Ga₂BiSe₄ in No. 126 was studied in LDA, where its volume equals 26 Å³/atom.
ordered W₀.₅Mo₀.₅ in No. 12 (uniaxially strained by +1% along [010]) was studied in PET-OMAD-S (machine-learned potential), where its volume equals 16 Å³/atom.
GaVCSn in No. 156 was studied in LDA, where its calculated band gap equals 0.0 eV.
BaAl₂SnO₆ in No. 155 was studied in MACE-MPA-0 (machine-learned potential) (remark: without LO-TO splitting), where its highest zone-center phonon equals 722 cm-1.
NiCdZn2 in P4/mmm was studied in GGA-PBE, where its density equals 8.159 g/cm³, its mean distance to the nearest neighbour equals 2.613 Å, its lattice constant a equals 2.919 Å, its lattice constant c equals 7.210 Å and its mean distance from the Cd site to its 12 nearest neighbours equals 2.972 Å.
CsCl-type IrAl was studied in GGA-PBEsol, where its bulk modulus equals 247 GPa.
Within HSE06, 1T-PtS2 in P-3m1 (on the lattice of PtSe2) is found to have a calculated smallest direct gap of 1.123 eV.
PbZnTe2 in P-6m2 (at 0.5 GPa) was studied in PET-OMat-S+D3(BJ) (machine-learned potential), where its volume equals 35 Å³/atom.
Within MACE-MPA-0 (machine-learned potential), PbSc₂NbO₆ in No. 155 is found to have a volume of 13 Å³/atom.
SnSrTi₂O₆ in No. 123 was studied in GGA-PBE, where its formation energy equals -2.7 eV/atom.
Within GGA-PBEsol, Pb₂RuSnO₆ in No. 123 (remark: doubtful: it includes the strain energy of another functional's geometry) is found to have a formation energy of -1.3 eV/atom.
Within PET-OMat-S (machine-learned potential), ordered In₀.₂₅Sc₀.₂₅Al₀.₅N in No. 166 is found to have a formation energy of -1.0 eV/atom.
SnGeSi2O8 in P3 (at 6 GPa) was studied in r²SCAN (remark: doubtful), where its hole mass (harmonic mean over directions) equals 1.204 m_e.
Within GGA-PBE, ZrPt₃Si₃Ge in No. 6 is found to have a volume of 16 Å³/atom.
Within r²SCAN, ordered Sb₀.₅As₂.₅Ga₂ in No. 82 is found to have a formation energy of -0.2 eV/atom.
Co₃Sn₂S₂ in No. 166 ((101̄0)-plane biaxial strain: +4.5%) was studied in optB88-vdW, where its largest spin moment on one atom equals 0.412 μB. Experimentally, unstrained Co3Sn2S2 (rhombohedral shandite, R-3m) has an ordered moment of 0.33 μB (single crystal, for Co, 10 K, SQUID hysteresis loop).
Within SevenNet-l3i5 (machine-learned potential), L10 FePd is found to have a volume of 14 Å³/atom.
Within GGA-PBEsol, ordered Ba₀.₅Sr₀.₅TiO₃ in No. 38 ((001)-plane biaxial strain: -2.4%) is found to have an energy relative to the unstrained cell of 17.12 meV/atom and a mean in-plane stress, positive in tension of -9.708 GPa.
Within LDA (VWN), ordered VS₀.₅Se₁.₅ in No. 156 is found to have a magnetic moment of 0.2 μB/atom.
ordered Cd₀.₂Hg₀.₂Zn₀.₆S in No. 160 ((112̄0)-plane biaxial strain: -2.25%) was studied in SevenNet-0 (machine-learned potential), where its volume equals 22 Å³/atom.
Within PBE+U, Ba2NiNbO6 in Fm-3m is found to have a volume of 14 Å³/atom.
ordered Mg₀.₅Zn₀.₅Te in No. 156 was studied in MACE-MPA-0 (machine-learned potential), where its formation energy equals -0.7 eV/atom.
Cu3TaTe3Se in R3m (-1.2% biaxial strain in the (10-10) plane) was studied in GGA-PBE, where its calculated smallest direct gap equals 1.529 eV.
VSiC₂ in No. 186 was studied in PET-OMat-S (machine-learned potential), where its elastic constant C44 equals 50.63 GPa.